1. tetragonal germanium diselenide (GeSe₂) in I4̄2d, in the GeS₂ lattice: r2SCAN calculated band gap 1.41 eV [experimental value: unstrained GeSe2 (amorphous): optical gap = 2.2 eV (optical absorption)]
2. tetragonal MgYIn₂O in P4/mmm: r2SCAN (remark: doubtful: the cell and its end members may not have kept one structure) energy of mixing from MgY3O and MgIn3O in the Pm-3m structure -303.0 meV/atom
3. cubic Cr₃Ge in Pm3̄n, -2% biaxial strain parallel to (001): PBEsol lowest optical phonon at the zone centre (negative if imaginary) 158.4 cm⁻¹
4. orthorhombic TaMoNiPt in Pmmm: HSE06 density of states within about 0.2 eV of the Fermi level 0.512 states/eV per atom, mean Fermi velocity 4.699 10⁵ m/s, shear modulus (Hill average) 113.9 GPa, Young's modulus (Hill average) 298.6 GPa, Poisson's ratio (Hill average) 0.311, longitudinal speed of sound in a polycrystal 5.225 km/s
5. alpha-Ti in P63/mmc, +1.2% biaxial strain in the (10-10) plane: HISS calculated band gap 0.00 eV [experimental value: unstrained Ti (P63/mmc): band gap = 0 eV (a metal, no gap)]
6. Ta3NbW2Ru2 in Pmm2: PET-OMat-S (machine-learned potential) bulk modulus 241 GPa
7. orthorhombic AlB₂PAs₂ in Imm2: HSE06 formation energy -0.23 eV/atom
8. rhombohedral KSbTe₂ in R3m: PBEsol elastic constant C13 18.75 GPa, elastic constant C33 48.23 GPa, elastic constant C44 16.56 GPa, Poisson's ratio (Hill average) 0.275, longitudinal speed of sound in a polycrystal 3.152 km/s, transverse speed of sound in a polycrystal 1.757 km/s
9. rhombohedral Ca₂PtGaO₆ in R3̄: MACE-MPA-0 (machine-learned potential) highest zone-centre vibration of the computed cell 646.1 cm⁻¹
10. TiLi in P4/nmm: r2SCAN (remark: doubtful) density of states within about 0.2 eV of the Fermi level 0.807 states/eV per atom, mean Fermi velocity 2.817 10⁵ m/s
11. tetragonal CaRhNiGa₂ in I4̄m2: PBEsol elastic constant C33 144.1 GPa, elastic constant C44 42.86 GPa, Drude plasma energy (mean over directions) 4.625 eV, Drude plasma energy (in the basal plane) 4.270 eV, resistivity times mean free path, ρλ (mean over directions) 13.95 10⁻¹⁶ Ω m², resistivity times mean free path, ρλ (in the basal plane) 15.55 10⁻¹⁶ Ω m²
12. VFeP in P63/mmc: LDA volume 10.8 Å³/atom